First-principles data

| compound | space group | case | theory | remark | result | measured |
|---|---|---|---|---|---|---|
| CaAuSb | P6<sub>3</sub>mc | (10-10) facet, film thickness 12.1 Å | DFT (PBEsol) | doubtful: the gap is so narrow that the bands may be crossed or inverted | computed direct gap E<sub>g</sub>,dir 0.088 eV | - |
| Bi<sub>2</sub>Se<sub>2</sub>Te | R3m | sheet, layer count 2 | HISS | - | computed direct gap E<sub>g</sub>,dir 1.009 eV | bulk Bi2Se2Te (alloy, R-3m): band gap = 0.25 eV (ARPES at 10-80 K) |
| Li<sub>3</sub>NbO<sub>4</sub> | Pmn2<sub>1</sub> | - | DFT (r2SCAN) | - | computed direct gap E<sub>g</sub>,dir 5.951 eV | - |
| MgLa<sub>2</sub>O<sub>4</sub> | Cmce | (1 1 0) facet, film thickness 7.5 Å | DFT (PBEsol) | - | computed direct gap E<sub>g</sub>,dir 3.258 eV | - |
| RbAgF2 | R-3m | - | HSE03 | - | computed direct gap E<sub>g</sub>,dir 5.120 eV | - |
| Cs<sub>2</sub>CdAsH | P2<sub>1</sub>/m | (0 1 0) facet, film thickness 6.7 Å | hybrid DFT (HSE06) | - | computed direct gap E<sub>g</sub>,dir 1.241 eV | - |
| AgHg2InS4 | Cm | (010) surface, 4.1 Å film | DFT (r2SCAN) | - | computed direct gap E<sub>g</sub>,dir 2.246 eV | - |
| TiGeO<sub>4</sub> | P2<sub>1</sub>/c | (0 0 1) facet, film thickness 9.8 Å | DFT (r2SCAN) | - | computed direct gap E<sub>g</sub>,dir 2.412 eV | - |
| wolframite-type ScNbO<sub>4</sub> | - | (0 1 0) facet, film thickness 5.7 Å | DFT (r2SCAN) | - | computed direct gap E<sub>g</sub>,dir 4.370 eV | bulk ScNbO4 (monoclinic wolframite-type, P2/c): band gap = 4.8 eV (powder, UV-vis diffuse reflectance) |
| ZrPtSe<sub>2</sub>Te<sub>2</sub> | Cm | sheet, layer count 2 | HSEsol | - | computed direct gap E<sub>g</sub>,dir 0.855 eV | - |
| Y<sub>2</sub>O<sub>3</sub> | - | (001) film, thickness ~13 Å, Lu replacing the outermost Y atoms | DFT (r2SCAN) | - | computed direct gap E<sub>g</sub>,dir 3.566 eV | - |
| MgI<sub>2</sub> | R-3m | sheet, 1L | HSE06+D3 | - | computed direct gap E<sub>g</sub>,dir 5.081 eV; harmonic average of the effective mass of holes over crystal directions 0.602 m_e | - |
| AgSbS2 | P2/c | (001) surface, 16.2 Å film | hybrid DFT (HSE06) | - | computed direct gap E<sub>g</sub>,dir 1.517 eV | bulk AgSbS2 (miargyrite, monoclinic, Cc): band gap = 1.72 eV (powder, diffuse reflectance spectroscopy) |
| ordered GaP<sub>0.5</sub>Sb<sub>0.5</sub> | P3m1 | (11-20) facet, film thickness 6.1 Å | DFT (LDA) | - | computed direct gap E<sub>g</sub>,dir 0.569 eV | - |
| SnAt<sub>2</sub> | P6<sub>3</sub>mc | - | hybrid DFT (HSE06) | - | computed direct gap E<sub>g</sub>,dir 1.546 eV; harmonic average of the effective mass of holes over crystal directions 0.467 m_e | - |
| Al2PN | Cm | - | HSE06@PBE | - | computed direct gap E<sub>g</sub>,dir 3.343 eV | - |
| ScSeS | P-1 | (1 0 0) facet, film thickness 7.4 Å | hybrid DFT (HSE06) | - | computed direct gap E<sub>g</sub>,dir 1.445 eV | - |
| BSe | P-3m1 | sheet, 1 layer | r2SCAN+D4 | - | computed direct gap E<sub>g</sub>,dir 3.672 eV | - |
| AgInHfS<sub>3</sub> | Cmcm | (0 1 0) facet, film thickness 15.0 Å | DFT (PBEsol) | - | computed direct gap E<sub>g</sub>,dir 0.686 eV | - |
| In<sub>2</sub>Ga<sub>2</sub>BAs<sub>5</sub> | I-4m2 | (1 0 0) facet, film thickness 4.0 Å | HISS | - | computed direct gap E<sub>g</sub>,dir 1.470 eV | - |
| Cs2PoCl2Br4 | I4/mmm | (101) surface, 18.8 Å film | r2SCAN+SOC | - | computed direct gap E<sub>g</sub>,dir 2.388 eV | - |
| GaAs | P4<sub>2</sub>/mnm | (1 0 0) facet, film thickness 6.9 Å | DFT (LDA) | - | computed direct gap E<sub>g</sub>,dir 0.900 eV | bulk GaAs (F-43m): band gap = 1.43 eV (bulk) |
| SnGeSe2 | P21/m | - | optB86b-vdW | - | computed direct gap E<sub>g</sub>,dir 0.894 eV | - |
| CsRbTlSb | Imm2 | (1 0 0) facet, film thickness 9.2 Å | DFT (PBEsol) | - | computed direct gap E<sub>g</sub>,dir 0.519 eV | - |
| HgZn<sub>2</sub>S<sub>3</sub> | P2<sub>1</sub> | (1 1 0) facet, film thickness 7.6 Å | DFT (PBEsol) | - | computed direct gap E<sub>g</sub>,dir 1.845 eV | - |
| Ga2TeSe | C2/m | - | HSE12 | - | computed direct gap E<sub>g</sub>,dir 1.608 eV; harmonic average of the effective mass of holes over crystal directions 0.322 m_e | GaTe0.5Se0.5 (alloy, monoclinic, C2/m): band gap = 1.8 eV (nanostructure, photoluminescence) |
| Al<sub>3</sub>B<sub>2</sub>As<sub>5</sub> | Imm2 | - | GAM | - | computed direct gap E<sub>g</sub>,dir 1.010 eV | - |
| half-Heusler HfPtPb | - | - | DFT (LDA) | - | computed direct gap E<sub>g</sub>,dir 0.784 eV | - |
| Ga<sub>2</sub>GeTe | I-42d | (1 1 0) facet, film thickness 16.8 Å | hybrid DFT (HSE06) | - | computed direct gap E<sub>g</sub>,dir 1.240 eV | - |
| YAlN<sub>2</sub> | Pna2<sub>1</sub> | - | sX-LDA | - | computed direct gap E<sub>g</sub>,dir 3.258 eV | - |
| Ag<sub>2</sub>ZnF<sub>5</sub> | Cmcm | (1 1 0) facet, film thickness 8.0 Å | HISS | - | computed direct gap E<sub>g</sub>,dir 0.241 eV | - |
| HgS | P42/mnm | (001) surface, 12.5 Å film | DFT (PBEsol) | - | computed direct gap E<sub>g</sub>,dir 0.485 eV | bulk HgS (P3121): band gap = 2.1 eV (red form) |